Crystal & Symmetry & Case & Functional & Result & expt. \\
\hline
Ga2YN3 & P-3m1, trigonal & - & r2SCAN+rVV10 & mean electron effective mass 0.34 electron masses & - \\
Bi2In2Pd3Co3 & Pmm2, orthorhombic & keeping the Co3Ag3In2Bi2 lattice & PBEsol & density of states within about 0.2 eV of the Fermi level 0.889 states/eV per atom; spin polarisation near the Fermi level -29.39 %; largest spin moment on one atom 1.447 μB & - \\
VHfCa2O6 & P4/mmm, tetragonal & - & PBEsol & density 5.528 g/cm³; mean distance to the nearest neighbour 2.071 Å; lattice constant a 3.953 Å; lattice constant c 7.797 Å; mean distance from the Hf site to its 6 nearest neighbours 2.004 Å & - \\
HgCd3S2Se2 & Pm, monoclinic & - & HSE06@PBE & theoretical band gap 1.06 eV & - \\
ScLaO3 & P3m1, trigonal & keeping the LaLuO3 lattice & HSEsol & theoretical band gap 4.95 eV & unstrained ScLaO3 (Pnma): band gap = 6.0 eV (onset of optical conductivity) \\
ScBiO3 & R3c & - & GW (G0W0 from PBE) & theoretical smallest direct gap 4.134 eV & - \\
Sc5InN6 & P2/m & +0.8% biaxial strain in the (001) plane & r²SCAN & hole mass (harmonic mean over directions) 0.483 m_e; energy relative to the unstrained cell 2.234 meV/atom; mean in-plane stress, positive in tension 3.804 GPa & - \\
2H delafossite InCuO2 & - & (0001) plane strained biaxially by -3%, remaining dimensions unchanged & HSEsol & theoretical smallest direct gap 2.845 eV & - \\